First-principles data

compound  symmetry  system  theory  remark  volume [Å³/atom]  experiment
SrBaHfZrO6  P4mm  1 + 1 superlattice  MACE-MPA-0 (machine-learned potential)  -  15  -
Al3PSbAs  Pmm2  1 + 1 superlattice  r²SCAN  -  24  -
Fe2 Si2 Tm1  No. 139  -  PET-OMat-S (machine-learned potential)  -  15  -
As1 Ga2 P1  No. 115  -  GFN1-xTB (tight binding)  -  23  -
Al2 C1 N1 Ti4  No. 164  1 + 1 superlattice  LDA  -  13  -
Al2 Ga1 In1 N4  No. 156  2 + 2 superlattice  MACE-MPA-0 (machine-learned potential)  -  12  -
C2 Ge1 Pb4 Sn1  No. 156  2 + 2 superlattice  LDA  -  24  -
S1 Se1 Ti2  No. 14  2 + 2 superlattice  GGA-PBEsol  -  16  -
Rh  Fm-3m  -  PW91  -  14  volume = 13.75 Å³/atom (diffraction)
Al1 In3 P4  No. 8  -  revPBE  -  26  -
Al1 B1 P4 Sc2  No. 6  -  RPBE  -  20  -
MnP-type platinum monogermanide  No. 62  -  MACE-MPA-0 (machine-learned potential)  -  17  volume = 16.14 Å³/atom (diffraction)
B1 C1 Hf1 Ti1  No. 7  2 + 2 superlattice  PET-MAD-S 1.6 (machine-learned potential)  doubtful: it relaxed to a cell whose proportions differ from the given one's by over 8%  11  -
Co1 Ge4 Ni1  No. 123  -  PET-OMat-S (machine-learned potential)  -  15  -
Ge2 Mo1 Si2 Zr1  No. 38  -  PET-OMAD-S (machine-learned potential)  -  15  -
Co8 Pd1 Ru1  No. 13  2 + 2 superlattice  GGA-PBEsol  -  11  -
Ge1 Si3 Ti4  No. 47  -  GGA-PBEsol  -  15  -
Ba1 O6 Sr1 Zr2  No. 123  -  GGA-PBEsol  doubtful  14  -
Ag1 Cl2 Na1  No. 129  2 + 2 superlattice  PET-MAD-S 1.6+D3(BJ) (machine-learned potential)  -  21  -
C1 Ge3 Si2 Sn2  No. 25  -  MACE-MPA-0 (machine-learned potential)  -  22  -
C2 Hf3 N2 Zr1  No. 6  -  GGA-PBE  -  12  -
Li4In2SbAs  P4/mmm  1 + 1 superlattice  PET-OMAD-S (machine-learned potential)  doubtful: it relaxed to a cell whose proportions differ from the given one's by over 8%  18  -
Co1 Ge2 Ni1 Si2  No. 123  2 + 2 superlattice  GGA-PBEsol  -  14  -
N2 Nb1 Zr1  No. 12  -  PET-OMAD-S (machine-learned potential)  -  11  -
Hf2Zn  I4/mmm  -  PET-OMat-S (machine-learned potential)  -  20  -
Co3 Fe1  No. 25  -  PET-OMat-S (machine-learned potential)  -  11  -
WC-type tantalum carbide  -  -  GGA-PBE  -  12  TaC (Fm-3m): volume = 11.04 Å³/atom (diffraction)
matlockite-type BaFI  -  -  MACE-MPA-0 (machine-learned potential)  -  31  volume = 28.74 Å³/atom (diffraction)
Al1 As2 Ga1  No. 156  -  GFN1-xTB (tight binding)  -  23  -
ScIn2GaN4  R-3m  -  GGA-PBEsol  -  11  -
O2 Sn1 Zn1  No. 129  4 + 4 superlattice  LDA  -  14  -
Ge1 Si3 Sn2  No. 8  -  GFN1-xTB (tight binding)  -  25  -